{"compound": "Ga15AlN16", "space_group": "Im-3m", "method": "r²SCANh", "calculated bandgap [eV]": 2.0}
{"compound": "Rh4Ga3Si", "space_group": "R3", "method": "DFT (r2SCAN)", "average vacancy-set energy [eV]": 1.18}
{"compound": "YMgGa", "space_group": "P-62m", "method": "DFT (r2SCAN)", "cell volume per atom [A^3/atom]": 22, "experiment": "volume = 22.47 Å³/atom (293 K, diffraction)"}
{"compound": "Ca3PbSe4", "space_group": "Pmmm", "method": "r²SCAN+rVV10", "volumetric mass density [g/cm3]": 4.99, "energy relative to competing phases [meV atom⁻¹]": 16, "cohesive energy [eV atom⁻¹]": 4.47}
{"compound": "Mn4Rh3Ga2", "space_group": "P-1", "method": "DFT (r2SCAN)", "formation energy E_f of the most favorable swap defect between two different elements [eV]": 0.40}
{"compound": "WSiO5", "space_group": "P4/n", "method": "DFT (r2SCAN)", "shear modulus [GPa]": 55, "Young's modulus [GPa]": 120}
{"compound": "Tl2Ge2Se5", "space_group": "C2/c", "method": "r²SCAN+rVV10", "minimum energy separation to the next conduction band for states near the CBM [eV]": 0.05, "effective electron mass mn* in the direction of lowest mass [mₑ]": 0.82, "m*e along the heaviest axis [mₑ]": 1.98, "energy separation between the CBM and the opposite-spin conduction band edge [eV]": 0.00, "energy separation to the next conduction band at the CBM [eV]": 0.29, "minimum splitting between the top two valence bands near the VBM [eV]": 0.03}
{"compound": "Co3Al2B2", "space_group": "Cmmm", "method": "DFT (PBEsol)", "volumetric mass density [g/cm3]": 6.27, "energy relative to competing phases [meV atom⁻¹]": 39, "Fermi-level density of states [per eV per atom]": 0.62}
{"compound": "Cs4AuCl3(2 1 4) slab", "space_group": "P4/mmm", "system": "slab: large", "method": "the study of adsorption in HSE06 (starting from r²SCAN+rVV10's structures)", "E_ads of CO (HSE06) [eV]": -0.09}
{"compound": "Sc6IrO12", "space_group": "R-3", "method": "DFT (r2SCAN)", "cell volume per atom [A^3/atom]": 11}
{"compound": "Sr3Ga2O6", "space_group": "R-3", "method": "evGW0", "calculated bandgap [eV]": 5.6}
{"compound": "Mn5Ni8Sn3", "space_group": "R-3m", "method": "r²SCAN+rVV10", "Wulff shape elongation": 1, "equilibrium crystal shape (ECS) flatness": 1, "Wulff-shape surface energy Σγ_hkl A_hkl/ΣA_hkl [J/m^2]": 1.753, "formation energy of a 5 nm nanoparticle [eV atom⁻¹]": -0.070}
{"compound": "Na3InBi2", "space_group": "P21/c", "system": "(21-1) surface", "method": "DFT (r2SCAN)", "non-dissociative H2O adsorption energy with the r2SCAN functional [eV]": -0.81}
{"compound": "Y24Al7IrO48(1 1 -1) slab", "space_group": "P1", "method": "DFT (r2SCAN)", "γ_surf [J/m^2]": 1.1}
{"compound": "Ca2Pd2Bi", "space_group": "Fdd2", "method": "DFT (r2SCAN)", "cell volume per atom [A^3/atom]": 24}
{"compound": "Rb2Ge2S5", "space_group": "C2/c", "method": "r²SCAN+rVV10", "cell volume per atom [A^3/atom]": 28}